Fe2PtNi3 intermetallic in P4/mmm / DFT-PBEsol / volume 12 Å³/atom
Fe2Pt3Ni intermetallic in P4/mmm / PET-OMat-S (machine-learned potential) / shear modulus (Hill average) 84.38 GPa / Young's modulus (Hill average) 217.5 GPa / elastic constant C11 314.0 GPa / elastic constant C12 55.58 GPa / elastic constant C13 136.5 GPa / elastic constant C33 262.6 GPa
BaAlSnH in P3m1 / AM05 / calculated band gap 0.7 eV
Sc2Ru3Co intermetallic in R-3m / LDA (VWN) / density of states within about 0.4 eV of the Fermi level 1.127 states/eV per atom / spin polarisation near the Fermi level -12.31 % / largest spin moment on one atom 0.523 μB
V2CoNiSi2 in P-6m2, 1 + 1 superlattice / DFT (LDA) (remark: doubtful: it includes the strain energy of another functional's geometry) / formation energy -0.6 eV/atom
cubic perovskite yttrium orthoaluminate / DFT-r2SCAN / electron effective mass 0.47 m_e
calcium peroxide (CaO2) in I4/mmm / DFT-r2SCAN / electron effective mass 1.33 m_e
Cs2MnCdBr6 in P-3m1, 1 + 1 superlattice / PET-OMat-S (machine-learned potential) / highest zone-centre vibration of the computed cell 183.1 cm⁻¹
BiNb2O8Sb in Cm, 2 + 2 superlattice / DFT-PBEsol / median energy of the optical transitions 5.454 eV
GdAsO4 in I41/amd / DFT-HSE06 (remark: doubtful) / hole mass (harmonic mean over directions) 1.883 m_e
vanadium tungsten boride (VWB4) in Pmmm, 1 + 1 superlattice / DFT-PBEsol / elastic Debye temperature 758.8 K
SeTe2, isolated sheet, two layers, turned 180°, Te over Te / HSE06+D3 / lattice constant a 4.036 Å / mean distance to the nearest neighbour 2.864 Å / height between the outermost atoms 9.917 Å / spacing of the two layers' centres 6.500 Å
GeNi3Te2, isolated sheet, two layers, parallel, Te over Te / PBEsol+DMFT / calculated band gap 0.0 eV
ordered HfZrCSe0.5S0.5 in P-6m2, 3 + 3 superlattice / DFT-HSE06 / calculated band gap 0.0 eV
ferroelectric lithium tantalate in R3c / DFT-PBEsol / volume 11 Å³/atom [experiment: volume = 10.56 Å³/atom (diffraction)]
GeP, sheet / HSE06+D3 / ionization potential 6.2 eV
TaMoRu2Si2 in Pmm2, 1 + 1 superlattice / TPSS / density of states within about 0.4 eV of the Fermi level 0.505 states/eV per atom
Cd4CoCu3 intermetallic in P4/mmm / DFT-PBEsol / density 9.545 g/cm³ / mean distance to the nearest neighbour 2.699 Å / lattice constant a 4.416 Å / lattice constant c 6.237 Å / mean distance from Cd to its 14 nearest neighbours 2.882 Å
dimagnesium carbide (Mg2C) in Fm-3m / DFT-r2SCAN / median energy of the optical transitions 4.864 eV
Nb2NiPt intermetallic in Pmm2, 1 + 1 superlattice / PET-OMat-S (machine-learned potential) / volume 16 Å³/atom
ordered Cs1.5Rb0.5Sn2BiSb in Cm, 1 + 1 superlattice / DFT-PBEsol / volume 41 Å³/atom
RuAl2 in Pnma / DFT-PBEsol / density of states within about 0.4 eV of the Fermi level 0.384 states/eV per atom
indium gallium selenide (InGaSe3) in R3m / TASK / hole mass (harmonic mean over directions) 0.807 m_e
PtMg3 intermetallic in Pm-3m / EAM (force field) / shear modulus (Hill average) 22.64 GPa / Young's modulus (Hill average) 60.34 GPa / elastic constant C11 72.34 GPa / elastic constant C12 53.87 GPa / elastic constant C44 40.61 GPa / highest zone-centre vibration of the computed cell 321.5 cm⁻¹
Hf4Au2AlIn in P4/nmm, 2 + 2 superlattice / SOGGA / formation energy -0.4 eV/atom
AgCl3FeI in P1 / DFT-r2SCAN / hole mass (harmonic mean over directions) 1.223 m_e / largest spin moment on one atom 3.829 μB
Ca4CdSnPb in R-3m, 2 + 2 superlattice / r2SCAN+rVV10 / density of states within about 0.4 eV of the Fermi level 0.230 states/eV per atom
potassium niobate (KNbO3) in P4mm / HSE06+BSE / binding energy of the lowest direct exciton 0.520 eV / energy of the lowest bright exciton 3.358 eV / onset of strong absorption (10 per μm) 3.207 eV / reflectance at 589 nm 17.27 % / refractive index at 589 nm 2.422 [experiment: KNbO3 (Amm2): refractive index = 2.2 (single crystal, at 633 nm)]
silver thiogallate (AgGaS2) in P-4m2 / DFT-r2SCAN / shear modulus (Hill average) 22.22 GPa / Young's modulus (Hill average) 60.19 GPa / elastic constant C11 113.1 GPa / elastic constant C12 31.15 GPa / elastic constant C13 58.09 GPa / elastic constant C33 103.0 GPa [experiment: AgGaS2 (I-42d): shear modulus = 19 GPa, Young's modulus = 52 GPa]
HNbSe2 in R3m / mBJ / hole mass (harmonic mean over directions) 1.009 m_e
AgAuBaCuPt2 in Cccm, 1 + 1 superlattice / SOGGA11 / calculated band gap 0.0 eV
CdHgSe2 in P4/nmm, 2 + 2 superlattice / DFT (LDA) / density of states within about 0.4 eV of the Fermi level 0.461 states/eV per atom